{"compound": "Ge1 Pd1 Ti1", "space_group": "P-62m", "system": "+3.6% (0001) biaxial strain", "method": "DFT (PBEsol)", "mean atomic volume [Å³ per atom]": 15.5, "experimental value": "unstrained Ge1 Pd1 Ti1 (P-62m): volume 15.52 Å³/atom (293 K, diffraction)"}
{"compound": "B2 Br1 I5", "space_group": "Pm", "system": "pressurized to 2 GPa", "method": "HSE06+D3", "theoretical Eg [eV]": 3.38}